Compound & Symmetry & Method & PBEsol volume at 300 K including vibrational effects [Å³/atom] & experiment \\
\hline
Tl2HgGeTe4 & I-42m & PBEsol, at 300 K with vibrations & 31.02 & volume 30.85 Å³/atom (175 K, diffraction) \\
Tl2HgSnTe4 & I-42m & PBEsol, at 300 K with vibrations & 31.91 & volume 31.54 Å³/atom (175 K, diffraction) \\
Th2Pd2Sn & P4/mbm & PBEsol, at 300 K with vibrations & 23.42 & - \\